Simulation summary

G0W0 from r²SCAN predicts that AuTeI in P21/c (on the r2SCAN+rVV10 structure) has a calculated least direct gap of 1.58 eV. In the lab, AuTeI (P21/c) shows an optical gap of 0.9 eV (approximate value, spectral reflectance).
r²SCAN+rVV10 gives B-type Sm2O3 (remark: 4f levels left out) a calculated least direct gap of 4.39 eV. Experimentally, Sm2O3 (B-form, C2/m) has an optical gap of 5.04 eV (film, 298 K, UV absorption edge).
DD-r²SCANH with spin-orbit coupling predicts that ilmenite NaBiO3 in R-3 (on the r2SCAN structure) has a calculated least direct gap of 3.67 eV.
optB86b-vdW predicts that LiNbO3-type LiTaO3 has a calculated least direct gap of 3.83 eV. When LiTaO3 (R3c) is measured, the smallest direct gap is 4.9 eV (298 K).
r²SCAN+rVV10 predicts that GaBr3 in P21/c has a calculated least direct gap of 3.69 eV.
SCAN predicts that K2SiO3 in P21/c has a calculated least direct gap of 4.52 eV.
DFT-r2SCAN gives cotunnite-type SnCl2 a calculated least direct gap of 3.59 eV. Experimentally, SnCl2 (Pnma) has a band gap of 3.9 eV.
r²SCAN+rVV10 gives demicheleite-(I) (BiSI) a calculated least direct gap of 2.09 eV. Experiment gives it a smallest direct gap of 1.63 eV (room-temperature photoluminescence peak).
B3LYP predicts that Rb2TeI6 in Fm-3m (on the r2SCAN+rVV10 structure) has a calculated least direct gap of 2.50 eV.
r²SCAN0 gives CsDyCdSe3 in Cmcm (on the r2SCAN+rVV10 structure) (remark: 4f levels left out) a calculated least direct gap of 4.10 eV. In the lab, it shows a band gap of 2.51 eV (single crystal, (001) face).
HSE06, corrected for spin-orbit coupling gives ZnWO4 in P2/c a calculated least direct gap of 4.55 eV.
DFT-r2SCAN predicts that MnV2O4 in Fd-3m has a calculated least direct gap of 0.56 eV.